Computed values

Within r2SCAN+D4, neutral gallium on the antimony site (site 3 of 5) in ordered Ga<sub>0.625</sub>Al<sub>0.375</sub>Sb in Amm2 (32-atom simulation cell) is found to have a calculated widest gap near the Fermi level of 0.636 eV and a calculated gap between filled and empty levels of 0.000 eV.
As measured, Ga0.6Al0.4N (alloy, wurtzite, P63mc) has a band gap of 4.22 eV (film, 295 K, optical transmission). Within HSEsol, ordered Ga<sub>0.6</sub>Al<sub>0.4</sub>N in Imm2 is found to have a calculated widest gap near the Fermi level of 3.848 eV and a calculated gap between filled and empty levels of 3.848 eV.
A titanium-on-zirconium substitution in Hf<sub>2</sub>ZrS<sub>4</sub>Se<sub>2</sub> in P1 (1 in every 4 substituted) was studied in HSE06+D3(BJ), where its calculated widest gap near the Fermi level equals 1.126 eV and its calculated gap between filled and empty levels equals 1.126 eV.
Within r2SCANh, neutral interstitial hydrogen in Fr<sub>2</sub>MgH<sub>4</sub> in I4/mmm (35-atom simulation cell) is found to have a calculated widest gap near the Fermi level of 2.389 eV, a calculated gap between filled and empty levels of 1.478 eV and a net spin moment of the cell of 1 μB.